1. Ca2W2N5 (space group C2/m): DFT (PBEsol) mean atomic volume 14.4 Å³ per atom
2. RuI3 (space group P63/mcm): r2SCAN+rVV10 density of states N(E) averaged over approximately EF ± 0.2 eV 0.967 states/eV per atom
3. tetragonal LiNbPt2 (space group P4/mmm, No. 123), -1% biaxial strain in the (001) plane: HSE06 hybrid DFT density of states N(E) averaged over approximately EF ± 0.2 eV 0.400 states/eV per atom
4. monoclinic OsRuRh8 (space group P2/m, No. 10), -1% biaxial strain in the (100) plane: HSE06 hybrid DFT mean atomic volume 13.3 Å³ per atom
5. tetragonal Mg2GeO4 (space group I4/mmm, No. 139), at 16 GPa: r2SCAN meta-GGA mean atomic volume 9.5 Å³ per atom [measured: Mg2GeO4 (Fd-3m) at ambient pressure: volume 10.01 Å³/atom (diffraction)]
6. cubic NiSi2 (space group Fm-3m, No. 225): PET-OMat-S (machine-learned potential) formation energy per atom -0.35 eV atom⁻¹ [measured: formation enthalpy -86.5 kJ/mol (298 K)]
7. monoclinic KHSe (space group Cc, No. 9): DFT (PBEsol) refractive index at a wavelength of 193 nm 1.609, k at 193 nm 0.791, long-wavelength index of refraction (isotropic average) 1.573
8. trigonal Ca2PbO3 (space group P-3m1, No. 164): LC-ωPBE theoretical Eg (direct) 7.806 eV
9. tetragonal FePd6Sb (space group P4/mmm, No. 123): PET-OMat-S (machine-learned potential) GH 50.08 GPa, Hill Young's modulus EH 135.1 GPa, elastic stiffness c11 199.2 GPa, elastic stiffness c12 126.9 GPa, elastic stiffness c13 124.4 GPa, elastic stiffness c33 192.6 GPa
10. orthorhombic Ba2SnO4 (space group Fddd, No. 70): r2SCAN meta-GGA formation energy per atom -2.52 eV atom⁻¹
11. tetragonal CoPt4Ni3 (space group I4/mmm, No. 139): WC total magnetic moment per atom 0.66 μB per atom
12. hexagonal TiFe6Ge4Si2 (space group P6/mmm, No. 191): DFT (PBEsol) (remark: doubtful) total magnetic moment per atom 0.00 μB per atom
13. tetragonal MgSn5O6 (space group P4mm, No. 99), +2% biaxial strain in the (001) plane: rev-vdW-DF2 electron band mass 0.39 m0
14. orthorhombic Rh2GeAs (space group Pmc2_1, No. 26): r2SCAN meta-GGA density of states N(E) averaged over approximately EF ± 0.2 eV 0.172 states/eV per atom
15. CdSnZn2Te4 (space group C2/m): DFT (PBEsol) mean atomic volume 25.4 Å³ per atom
16. tetragonal CuAl3As2Se2 (space group P-4m2, No. 115): DFT (PBEsol) formation energy per atom -0.51 eV atom⁻¹